PBEsol predicts that NiCo2S4 [Fd-3m] has a volume of 13.9 Å³/atom.
PBE+D3(BJ) gives AlB7N8 [Cm] a volume of 9.5 Å³/atom.
GFN1-xTB (tight binding) predicts that Al2PAs [R3m] ((0001) in-plane biaxial strain of +1.5%) has a volume of 21.9 Å³/atom.
PBE gives TaTiRe2 [P2/m] ((001) in-plane biaxial strain of -1.5%) a volume of 15.6 Å³/atom.
PBEsol gives Ge3Si [P-4m2] a volume of 22.0 Å³/atom.
r2SCAN gives TaV2CN2 [Amm2] ((001) in-plane biaxial strain of -2.4%) a volume of 9.2 Å³/atom.
In the lab, LaTaO4 (Cmc21) shows a volume of 13.61 Å³/atom (diffraction). MACE-MPA-0+D3(BJ) (machine-learned potential) predicts that LaTaO4 [P-4m2] has a volume of 12.4 Å³/atom.
As measured, HgY (Pm-3m) has a volume of 24.96 Å³/atom (diffraction). MACE-MPA-0 (machine-learned potential) gives HgY [Pm-3m] a volume of 25.9 Å³/atom.
PBE gives Ti8BiO7 [Cmmm] a volume of 12.6 Å³/atom.
PET-MAD-S 1.6 (machine-learned potential) gives LaOH [Fddd] (at 3 GPa) a volume of 16.7 Å³/atom.
MS2 gives AgCu2In [F-43m] (at p = 6 GPa) a volume of 14.5 Å³/atom.
r2SCAN gives HfZrN2 [Pmmn] ((001) in-plane biaxial strain of -1%) a volume of 11.6 Å³/atom.
PBE gives Mo3CrCN3 [Pm] (at p = 6 GPa) a volume of 9.6 Å³/atom.
PBE+U gives V3CrO4F4 [Ama2] a volume of 11.5 Å³/atom.
MEAM (force field) predicts that Fe3Al [P63/mmc] (at 12 GPa) has a volume of 11.3 Å³/atom.
As measured, unstrained NbS (P63/mmc) has a volume of 15.42 Å³/atom (diffraction). CHGNet 0.3.0 (machine-learned potential) predicts that NiAs-type niobium(II) sulfide [P6_3/mmc] ((0001) in-plane biaxial strain of +1%) has a volume of 15.9 Å³/atom.